Simulation summary

We ran B3LYP on LaSbS2Br2 (space group P21/c) (remark: it relaxed far from the starting structure) and found that its computed band gap is 3.6 eV.
In the lab, Na2In2GeSe6 (Cc) shows a volume of 28.33 Å³/atom (293 K, diffraction). When Na2In2GeSe6 (space group Cc) is calculated with LDA, the volume is 27 Å^3/atom.
In the lab, BaY2CuO5 (Pnma) shows a formation enthalpy of -2656 kJ/mol, or -3.059 eV/atom (orthorhombic Pnma, 298 K, dissolution calorimetry). When green phase BaY2CuO5 is calculated with PBE0, the enthalpy of formation is -2.9 eV atom⁻¹.
When rock-salt TiN (space group Fm-3m) is calculated with vdW-DF3-opt2 (remark: without LO-TO splitting), the ω_max(Γ) is 530 1/cm.
When CsTa3O6(SeO3)2 (space group P-3m1) (geometry: r2SCAN) is calculated with r2SCANh, the computed band gap is 4.0 eV.
In experiments on GeO2 (P42/mnm), the volume is 9.21 Å³/atom (diffraction). When rutile GeO2 is calculated with revTPSS, the volume is 10 Å^3/atom.
In experiments on PtS (P42/mmc), the optical gap is 0.8 eV (300 K, direct). When PtS (space group P42/mmc) (geometry: r2SCAN) is calculated with CAM-B3LYP, the computed Eg^dir is 4.76 eV.
Experiment gives MnSO4 (Cmcm) a volume of 12.09 Å³/atom (diffraction). When MnSO4 (space group Cmcm) is calculated with PBE+D3 (remark: D3 may have made this false), the volume is 12 Å^3/atom.
In the lab, Cu12Sb4S13 (I-43m) shows a = 10.327 Å (tetrahedrite). We ran BLYP on Cu12Sb4S13 (space group I-43m) and found that its cell length a is 10.679 Å.
We ran r2SCAN+rVV10 on ErSi2 (space group P6/mmm) and found that its volume is 18 Å^3/atom.
In the lab, HfN (Fm-3m) shows a = 4.525 Å. When δ-HfN is calculated with GGA-PBEsol, the cell length a is 4.504 Å.
In the lab, SiB6 (Pnnm) shows a band gap of 0.5 eV (approximate). When cubic SiB6 is calculated with optB88-vdW, the computed band gap is 0.0 eV.
In experiments on Ag7AsS6 (P213), the volume is 20.52 Å³/atom (diffraction). We ran BEEF-vdW on argyrodite-type Ag7AsS6 and found that its volume is 22 Å^3/atom.
Experimentally, Ba4Ru3O10 (Cmce) has a bulk modulus of 113.3 GPa (X-ray diffraction to 5.4 GPa). We ran r2SCAN, Reuss's bound at 300 K on Ba4Ru3O10 (space group Cmce) and found that its bulk elastic modulus is 101 GPa.
When W5B21 (space group P63/m) is calculated with PET-MAD, Reuss's bound at 300 K, on a structure that the potential relaxed and DFT didn't, the bulk elastic modulus is 279 GPa.
We ran r2SCAN+D3 on Cs2CuCl4 (space group Pnma) and found that its longitudinal sound velocity is 2.58 km s⁻¹, its shear-wave speed is 1.28 km s⁻¹ and its Debye temperature TD is 132 K.